First-principles data

crystal & space group & system & theory & remark & result & experiment \\
\hline
NaPr$_3$Ge$_4$O$_{13}$ & P$\bar{1}$ & - & DFT (r2SCAN) & - & heat of formation -2.58 eV per atom & - \\
Y2CdN & Cmcm & - & DFT (r2SCAN) & - & lowest principal resistivity ρ$_{min}$ at room temperature (phonon scattering only) 22.62 μΩ cm & - \\
Ca$_3$SbBO$_3$ & P6$_3$/mmc & temperature: 300 & hybrid DFT (HSE06) & - & phonon thermal conductivity along c at room temperature from Boltzmann transport calculations with the HSE06 hybrid functional 2.40 W m⁻¹ K⁻¹ & - \\
SrAl$_2$Se$_4$ & Cccm & - & hybrid DFT (HSE06) & - & calculated E$_g$^dir 4.15 eV & - \\
TiTa$_2$Mo & Immm & - & r2SCAN+rVV10 & - & average volume per atom 17.0 Å³ per atom & - \\
CrB-type vanadium monoboride & - & - & DFT (r2SCAN) & - & Fermi velocity (RMS average) 4.52 10⁵ m/s; ħω_p,a 3.51 eV; ω$_p$ (E ∥ b) 4.44 eV; ω$_p$ (E ∥ c) 4.38 eV & - \\
Sr3Al2Ge2 & Immm & - & DFT (r2SCAN) & - & bulk elastic modulus 44 GPa & - \\
HgMn$_2$Te$_4$ & Fd$\bar{3}$m & - & DFT (r2SCAN) & - & G-modulus 11 GPa; Young's modulus 30 GPa & - \\
magnesium aluminate spinel & Fd$\bar{3}$m & - & hybrid DFT (HSE06) & - & static dielectric constant 8.0 & static permittivity 8.6 (spinel, at 1 MHz) \\
Fe2MnGe & Fm-3m & - & DFT (r2SCAN) & - & average volume per atom 12.1 Å³ per atom & - \\
La$_4$N$_3$F & Pm$\bar{3}$m & - & DFT (r2SCAN) & - & G-modulus 67 GPa; Young's modulus 169 GPa & - \\
RbTlHfSe$_3$ & P2$_1$/m & - & r2SCAN+rVV10 & - & total magnetic moment per atom 0.00 Bohr magnetons per atom & - \\
Ti$_3$S & Cmcm & - & DFT (r2SCAN) & - & average volume per atom 15.0 Å³ per atom & - \\
Al$_3$SnO$_6$ & R$\bar{3}$ & - & DFT (r2SCAN) & - & total magnetic moment per atom 0.00 Bohr magnetons per atom & - \\
BaZn$_2$(AsO$_4$)$_2$ & P2$_1$/c & temperature: 300 & DFT-PBEsol & - & PBEsol-BTE ratio of four-phonon to total scattering for heat-transporting modes at room temperature 34.1 %; phonon mean free path at 50% cumulative lattice thermal conductivity at room temperature (BTE, PBEsol) 20.5 nm & - \\
Ca$_{13}$Pr$_2$ & P$\bar{1}$ & - & DFT (r2SCAN) & - & heat of formation 0.03 eV per atom & - \\
calcium dialuminate (CaAl$_4$O$_7$) & C2/c & - & a photodiode's simulation (drift-diffusion, with HSE06's gap and AMSET on r2SCAN's bands) & - & photodetector bandwidth 2.10 GHz; bandwidth-efficiency product (BEP) 1.99 GHz; saturation current density J$_{sat}$ 323.8 A/cm²; QE (λ = 193 nm) 95 % & - \\
K$_4$BeP$_2$ & R$\bar{3}$m & - & r2SCAN+rVV10 & - & average volume per atom 31.5 Å³ per atom & volume 32.36 Å³/atom (diffraction) \\
Ba$_6$Bi$_3$O$_2$ & I4/mmm & - & r2SCAN+rVV10, from the Fermi surface & - & average unscreened plasma frequency 1.58 eV & - \\
Hf$_4$GaC$_3$(10$\bar{1}$2) surface & P6$_3$/mmc & - & DFT (r2SCAN) & - & surface energy per unit area 2.47 J m⁻² & - \\
chalcopyrite silver gallium telluride & - & - & HSE06+D3 & without LO-TO splitting & highest optical phonon frequency at Γ 219 cm⁻¹ & - \\
In$_3$AsS$_3$ & Cm & - & r2SCAN+rVV10 & - & κ$_L$ along a at room temperature (BTE, r2SCAN) 2.28 W m⁻¹ K⁻¹; κ$_L$ along b at room temperature (r2SCAN, phonon BTE) 3.72 W m⁻¹ K⁻¹; c-axis lattice thermal conductivity at room temperature from the Boltzmann transport equation with r2SCAN 1.63 W m⁻¹ K⁻¹; MFP below which phonons contribute 50% of κ$_{lat}$ at room temperature (r²SCAN, BTE) 28.7 nm; isotopically pure average lattice thermal conductivity at room temperature (r2SCAN, BTE) 2.48 W m⁻¹ K⁻¹; 4ph scattering rate Γ$_{4ph}$ normalised by the total rate for heat-carrying modes at room temperature (BTE with r2SCAN force constants) 35.0 % & - \\
NdScTe$_3$ & Cmcm & - & r2SCAN+rVV10 & - & average volume per atom 30.4 Å³ per atom & - \\
Zr$_2$CuGeSi$_3$ & Cmcm & - & DFT (r2SCAN) & - & red-green coordinate a* minus yellow-blue coordinate b* -2.1 & - \\